DFT results

Within B3LYP, MnP-type nickel monosilicide is found to have an atomic volume of 12 Å^3/atom. In the lab, it shows a volume of 12.09 Å³/atom (diffraction).
Within LAK, MoSi2-type OsAl$_2$ is found to have an atomic volume of 14 Å^3/atom.
tetragonal La$_3$Si$_2$ (P4/mbm) was studied in MACE-MPA-0 (a learned potential that was trained on PBE), at its own relaxed structure and not DFT's, where its atomic volume equals 28 Å^3/atom.
Within BLYP, tetragonal Li$_2$PbGeS$_4$ (I-42m) is found to have an atomic volume of 23 Å^3/atom.
Within DFT (PBEsol), CsCl-type rhodium aluminide is found to have an atomic volume of 13 Å^3/atom.
Within OFR2, bcc elemental iron is found to have an atomic volume of 11 Å^3/atom. Measurements on it find a volume of 11.84 Å³/atom (diffraction).
tetragonal iron trigallide (P4$_2$/mnm) was studied in OFR2, where its atomic volume equals 15 Å^3/atom. When it is measured, the volume is 16.07 Å³/atom (diffraction).
α-Mg3Bi2 (P-3m1) was studied in rev-vdW-DF2, where its atomic volume equals 28 Å^3/atom.
monoclinic chromous fluoride (P2$_1$/c) was studied in PBE0, where its atomic volume equals 13 Å^3/atom. Experiment gives CrF2 (P21/c) a volume of 12.96 Å³/atom (diffraction).
orthorhombic Rb(H$_2$SeO$_3$)(HSeO$_3$) (P2$_1$2$_1$2$_1$) was studied in hybrid DFT (HSE06), where its atomic volume equals 15 Å^3/atom. Experimentally, Rb(H2SeO3)(HSeO3) (P212121) has a volume of 13.74 Å³/atom (diffraction).
sphalerite-type copper monofluoride was studied in r²SCAN-L, where its atomic volume equals 14 Å^3/atom.
D019 lanthanum trialuminide was studied in MACE-MPA-0 (a learned potential that was trained on PBE), at its own relaxed structure and not DFT's, where its atomic volume equals 22 Å^3/atom.
orthorhombic Ba$_4$B$_{11}$O$_{20}$F (Cmc2$_1$) was studied in vdW-DF-cx, where its atomic volume equals 12 Å^3/atom. Experiment gives it a volume of 12.04 Å³/atom (296 K, diffraction).
C15 LaRu$_2$ was studied in DFT (PBEsol), where its atomic volume equals 18 Å^3/atom. As measured, it has a volume of 19.49 Å³/atom (diffraction).
Mo2S3 (P21/m) was studied in MS2, where its atomic volume equals 16 Å^3/atom. In experiments on Mo2S3 (P21/m), the volume is 16.48 Å³/atom (diffraction).
alpha-germanium(II) sulfide was studied in OFR2, where its atomic volume equals 21 Å^3/atom. Experimentally, GeS (Pnma) has a volume of 20.48 Å³/atom (diffraction).
Within PBE+D3, orthorhombic CeRhAs (Pnma) is found to have an atomic volume of 19 Å^3/atom. In the lab, it shows a volume of 19.92 Å³/atom (diffraction).
Within MACE-MPA-0 (a learned potential that was trained on PBE), at its own relaxed structure and not DFT's, orthorhombic diiridium trisulfide (Pbcn) is found to have an atomic volume of 16 Å^3/atom.
Within r²SCAN+D4, monoclinic Ba$_2$V$_2$Te$_2$O$_{11}$ (P2$_1$/m) is found to have an atomic volume of 16 Å^3/atom. As measured, Ba2V2Te2O11 (P21/m) has a volume of 16.18 Å³/atom (293 K, diffraction).
3R-zirconium(II) chloride (R3m) was studied in MACE-MPA-0 (a learned potential that was trained on PBE), at its own relaxed structure and not DFT's, where its atomic volume equals 25 Å^3/atom. In the lab, it shows a volume of 21.33 Å³/atom (diffraction).
Within r²SCAN+rVV10, C15 lanthanum dialuminide is found to have an atomic volume of 22 Å^3/atom.
C40 VSi2 (P6422) was studied in DFT (PBE), where its atomic volume equals 13 Å^3/atom. When VSi2 (P6422) is measured, the volume is 12.82 Å³/atom (diffraction).
Within BEEF-vdW, orthorhombic Cs$_2$CuNbSe$_4$ (Fddd) is found to have an atomic volume of 37 Å^3/atom. As measured, it has a volume of 33.39 Å³/atom (293 K, diffraction).
fluorite-type SrCl2 (Fm-3m) was studied in SCAN, where its atomic volume equals 28 Å^3/atom. As measured, SrCl2 (Fm-3m) has a volume of 28.23 Å³/atom (diffraction).